Calculations on CuGaSTe (R3m, rhombohedral) with PET-MAD-S 1.6+D3(BJ) (machine-learned potential) yield a shear modulus (Hill average) of 27.95 GPa, a Young's modulus (Hill average) of 72.61 GPa, an elastic constant C11 of 112.9 GPa, an elastic constant C12 of 42.30 GPa, an elastic constant C13 of 31.09 GPa and an elastic constant C33 of 108.3 GPa. With r2SCAN meta-GGA, we obtain for AlBN2 (Pmm2) (at 1.5 GPa) a mean electron effective mass of 0.48 m_e. With DFT (PBE), we obtain for RhAl<sub>3</sub> (Pm-3m, cubic) a theoretical band gap of 0.0 eV. Calculations on O3-nickel(IV) oxide (under biaxial strain of +1.2% in the (0001) plane) with DFT-LDA yield a theoretical smallest direct gap of 1.020 eV. Calculations on HfTi<sub>4</sub>N<sub>5</sub> (Immm, orthorhombic) (at p = 2 GPa) with DFT (PBE) yield a density of states within about 0.2 eV of the Fermi level of 0.413 states/eV per atom. With DFT-LDA, we obtain for GeScSbTe<sub>4</sub> (I-4m2, tetragonal) (+0.75% axial strain in the [001] direction) a volume of 30 Å³/atom. With DFT (PBE), we obtain for ScGe<sub>2</sub>TaS<sub>6</sub> (Fm-3m, cubic) a volume of 23 Å³/atom. Calculations on Ba<sub>2</sub>ZrTiO<sub>6</sub> (Amm2, orthorhombic) (under biaxial strain of +3% in the (001) plane) with rev-vdW-DF2 (remark: doubtful) yield a hole mass (harmonic mean over directions) of 1.298 m_e. Calculations on Co<sub>2</sub>Te<sub>3</sub> (R-3, rhombohedral) with DFT (PBE) (remark: doubtful) yield a formation energy of -0.2 eV/atom. Calculations on cubic sodium tetraselenoantimonate with r2SCAN meta-GGA yield a volume of 26 Å³/atom. Measurements on it find a volume of 26.38 Å³/atom (diffraction). Calculations on Sr<sub>2</sub>HfTiO<sub>6</sub> (P4/mmm, tetragonal) (at p = 8 GPa) with DFT (PBE) (remark: doubtful) yield a hole mass (harmonic mean over directions) of 1.182 m_e. With DFT (PBE), we obtain for Zr<sub>3</sub>PtS<sub>8</sub> (R-3m, rhombohedral) (under biaxial strain of -1% in the (11-20) plane) a volume of 22 Å³/atom.